DFT results

* GaPSSe<sub>3</sub> (space group P1): PET-OMAD-S (machine-learned potential) cell volume per atom 24 Å³/atom
* YMg<sub>2</sub>SbO<sub>6</sub> (space group R3): r²SCAN cell volume per atom 12 Å³/atom
* Sr2TaNbO7 (space group Cm): r²SCAN cell volume per atom 18 Å³/atom
* TiNi<sub>5</sub> (space group Cmmm), -2% uniaxial deformation along [001]: HSE cell volume per atom 11 Å³/atom
* YAu2Si2 (space group I4/mmm): GGA-PBEsol cell volume per atom 18 Å³/atom
* CuAl2AsS2 (space group I-4m2): N12 cell volume per atom 19 Å³/atom
* MgTiAg4 (space group Cmmm): r²SCAN cell volume per atom 17 Å³/atom
* AsSe<sub>2</sub>S<sub>3</sub>F (space group P1): r²SCAN+D3(BJ) cell volume per atom 25 Å³/atom
* HfZrBi (space group I4/mmm): HSE cell volume per atom 23 Å³/atom
* In<sub>2</sub>AlNSb<sub>2</sub> (space group P3m1), P = 6 GPa: LDA cell volume per atom 23 Å³/atom
* CaO2 (space group Cmcm), -1.5% biaxial strain in the (001) plane: GGA-PBEsol cell volume per atom 14 Å³/atom
* CdI2-type SiS<sub>2</sub> (space group P-3m1): PBEsol+D3 cell volume per atom 17 Å³/atom; vs expt.: SiS2 (I-42d): volume = 21.34 Å³/atom (diffraction)
* RbIO<sub>3</sub> (space group Pmn2<sub>1</sub>): r²SCAN cell volume per atom 19 Å³/atom; vs expt.: RbIO3 (Pm-3m): volume = 18.47 Å³/atom (diffraction)
* MgPd<sub>5</sub>P (space group P4/mmm): MS-B86bl cell volume per atom 15 Å³/atom
* Cs<sub>2</sub>SeF<sub>2</sub>Cl<sub>4</sub> (space group I4/mmm), +2.25% uniaxial deformation along [110]: LDA cell volume per atom 24 Å³/atom
* Sc<sub>3</sub>S<sub>4</sub> (space group I4/mmm), -0.8% (100) biaxial strain: GGA-PBEsol cell volume per atom 19 Å³/atom